DFT (PBEsol) run on Sc15SnO24 (C2) finished: maximum atom-resolved spin moment = 0.203 Bohr magnetons
DFT (r2SCAN) run on Nb11W (Immm) finished: D(E) averaged from about 0.4 eV below to about 0.4 eV above EF = 1.264 states/eV per atom
HSE06+D3 run on SO3 (sulfur trioxide) (P21/c), Sb_S, 25% Sb finished: theoretical ε(lowest unoccupied) − ε(highest occupied) = 2.468 eV, total spin moment per cell = 1 Bohr magnetons, maximum atom-resolved spin moment = 0.769 Bohr magnetons
DFT (r2SCAN) run on Rb2PdSe2 (Immm), neutral Se_i, 35-atom cell, from the pure elements finished: formation energy E_f = 0.72 eV
DFT (PBEsol) run on HfZrTiPd2Ni2As4 (Pm), neutral V_Hf, 44-atom cell, from the pure elements finished: formation energy E_f = 3.31 eV
hybrid DFT (HSE06) run on Cu2HfSe3 (C2/m), (110) surface, 3.7 Å film finished: theoretical Eg (direct) = 2.140 eV
DFT (PBEsol) run on BaSrZrMnO6 (F-43m) (remark: not the ground state) finished: longitudinal sound velocity vl (polycrystalline) = 7.169 km/s, transverse acoustic velocity vT in polycrystalline form = 4.133 km/s, θD^el = 587.8 K
hybrid DFT (HSE06) run on La3MnGaS7 (P63) (remark: not the ground state) finished: a-axis lattice constant = 10.22 Å, length of lattice vector c = 6.122 Å, ρ = 4.587 g/cm3, average distance from each atom to its closest neighbor = 2.517 Å, mean Ga–neighbor distance (4 nearest neighbors) = 2.273 Å [measured: a = 10.215, c = 6.024 Å (diffraction)]
DFT (PBEsol) run on BaVF6(11-20) (R-3m), 3.7 Å film finished: surface formation energy = 0.23 J/m^2
DFT (r2SCAN) run on RuPt8(110) (I4/mmm), 5.9 Å film finished: average distance from each atom to its closest neighbor = 2.700 Å, film thickness (nucleus to nucleus) = 3.796 Å, closest atom–atom distance = 2.692 Å
r2SCAN+SOC run on Ru4CuAl5(101) (P4/m), 11.0 Å film finished: electron work function = 4.18 eV
Stillinger-Weber (force field) run on Cd6S2Se3Te (P31m) finished: lowest optical-branch frequency at the BZ center (negative for an imaginary mode) = 74.24 cm^-1